Computed values

formula & space group & expt. & method & V/N [Å^3/atom] \\
\hline
NpO$_6$Ra$_2$Sr & P2$_1$/c & - & r2SCAN+U & 17.8 \\
Sc4MgHf2 & R-3m & - & r²SCAN & 23.8 \\
BiMg$_2$O$_6$Sc & R3 & - & r²SCAN & 11.5 \\
B$_2$CHoRh$_2$ & I4/mmm & - & r²SCAN & 12.2 \\
Sc2Re3Si4 & P41212 & volume 15.04 Å³/atom (diffraction) & r²SCAN & 15.0 \\
O$_6$PuRa$_2$Zn & Immm & - & r2SCAN+U & 15.3 \\
Bi$_3$KLi$_2$S$_6$ & C2/m & - & r²SCAN & 24.2 \\
Ag$_3$PtSr$_3$ & C2/m & - & r²SCAN & 28.6 \\
Cu$_6$FeO$_8$ & Fm$\bar{3}$m & - & r2SCAN+U & 12.3 \\
CsPb2PuBr8 & P2/m & - & r2SCAN+rVV10 & 38.4 \\
CaF$_6$Mg$_2$ & C2/m & - & r²SCAN & 13.1 \\
Ga$_2$IrRhY & I$\bar{4}$m2 & - & r²SCAN & 17.7 \\